MVS run on Pd6SiSb2 (10-10) surface (P-62m), 18.1-Å-thick slab finished: density of states N(E) averaged over approximately EF ± 0.2 eV = 0.316 states/eV per atom
PBE0 run on monoclinic Ga2S3 (Cc), Te_Ga center (site 1 of 2), site fraction 1/24 finished: theoretical largest energy gap near the Fermi level = 1.752 eV, theoretical E_LUMO − E_HOMO = 1.752 eV, total spin magnetic moment of the cell = 1 μ_B, max. atomic spin moment ms = 0.264 μ_B [expt.: undoped Ga2S3 (monoclinic, Cc): band gap 3.05 eV (single crystal, 300 K, thermoreflectance)]
DFT (PBEsol) run on ordered CdS0.8Se0.2 (100) surface (I-4), 9.3-Å-thick slab finished: theoretical direct gap Eg,dir = 1.136 eV
r²SCAN+D3(BJ) run on Mg2VI6 (P-31m) finished: total magnetic moment per atom = 0.3 μB per atom
EAM (force field) run on W5Ta2Mo2 (Immm) finished: polycrystalline shear wave velocity = 2.717 km/s, Debye temperature from elastic wave velocities = 356.7 K
DFT (r2SCAN) run on ZnSiO3 ilmenite, Pt_Zn center, with 7.14% platinum finished: total spin magnetic moment of the cell = 2 μ_B, max. atomic spin moment ms = 1.277 μ_B
DFT (r2SCAN) run on NbTi2SnS8 (C2), sheet, 1 layer (remark: doubtful: it includes the strain energy of another functional's geometry) finished: formation enthalpy = -1.1 eV/atom
hybrid DFT (HSE06) run on Ca2SnO4 (Pbam), Gd substituting for Ca, 1 in 8 (remark: doubtful) finished: total spin magnetic moment of the cell = 6.75 μ_B, max. atomic spin moment ms = 6.848 μ_B
DFT-LDA run on K2Se5 (C2/m), neutral V_Se center (5-fold site), 28-atom simulation cell, K-rich chemical potentials (remark: doubtful: it includes the strain energy of another functional's geometry) finished: E_f = 0.0 eV
r²SCAN+rVV10 run on HfCl2Br2 (P2/c), La_Hf center, site fraction 1/6 finished: total spin magnetic moment of the cell = 1 μ_B, max. atomic spin moment ms = 0.440 μ_B
WC run on SrCaScCuO6 (F-43m) (remark: doubtful: it includes the strain energy of another functional's geometry) finished: ΔE_mix vs. Fm-3m Sr2ScCuO6 and Fm-3m Ca2ScCuO6 = 2.840 meV/atom
DFT (PBEsol) run on AgCu3 (110) surface (P4/mmm), 7.6-Å-thick slab (remark: doubtful) finished: density of states N(E) averaged over approximately EF ± 0.2 eV = 0.361 states/eV per atom
HSEsol+SOC run on HfTiNbN3 (11-20) surface (P3m1), 9.3-Å-thick slab finished: density of states N(E) averaged over approximately EF ± 0.2 eV = 0.318 states/eV per atom
optPBE-vdW run on Au7CuIn2Sb2 (Fmmm), Ag substituting for Au (6-fold site), 1 in 14 finished: density of states N(E) averaged over approximately EF ± 0.4 eV = 0.428 states/eV per atom
DFT (PBEsol) run on Pt4Cu (I4/m), (110) surface, 12.9 Å film finished: surface energy σ = 2.5 J m⁻²
EAM (force field) run on Cu2NiPd4 (C2/m) finished: polycrystalline shear wave velocity = 1.973 km/s, Debye temperature from elastic wave velocities = 277.8 K